Calculated properties

formula; symmetry; system; lab value; theory; remark; result
Al₃PAsSb; Cm; -; -; DFT-PBE; doubtful; harmonic mean of the directional hole effective masses 0.412 m0
ordered Ge₀.₅Si₀.₅O₂; Cmmm; (100) biaxial strain, ε = -1%; -; GLLB-SC; -; calculated electronic band gap 5.25 eV
zinc-blende GaAs; F-43m; -; volume = 22.59 Å³/atom (diffraction); revTPSS; -; cell volume per atom 22.8 Å³/atom
MgGeN₂; R3̄m; (0001) biaxial strain, ε = +2%; -; vdW-DF-C09; -; "E_strain 12.30 meV per atom; average in-plane normal stress (+ tensile, − compressive) 9.558 GPa"
xenotime YPO₄; I4₁/amd; -; volume = 11.94 Å³/atom (diffraction); DFT (r2SCAN); -; cell volume per atom 12.0 Å³/atom
YCo2Si; P63/mmc; -; -; DFT-PBE; -; largest single-site spin moment (m_max) 0.000 μ_B
GaAlN2; Cm; Cm order with 44% unlike pairs; -; B3LYP; -; calculated electronic band gap 4.73 eV
InB₂N₃; -; sheet, uniaxial strain εyy = +3%, y in-plane and ⊥ shortest lattice vector; -; DFT-PBE; -; electron affinity 2.14 eV
ordered Ta₀.₅Nb₀.₅C; P6̄m2; (101̄0) biaxial strain, ε = +2.25%; -; DFT (r2SCAN); doubtful: it includes the strain energy of another functional's geometry; E_strain 12.42 meV per atom
Co₂V₂TaZr; Amm2; -; -; DFT-PBE; -; magnetic moment per atom 0.00 μ_B/atom
wurtzite InN; P6₃mc; ε = -1.5% along [0001], all other strain components zero; -; DFT-PBEsol; -; "E_strain 2.783 meV per atom; uniaxial stress (tension positive) -3.375 GPa"
wurtzite InSb; P63mc; +2% biaxial strain in the (0001) plane; unstrained InSb (sphalerite, F-43m): band gap = 0.17 eV (300 K, direct); DFT-PBEsol; -; calculated electronic band gap 0.00 eV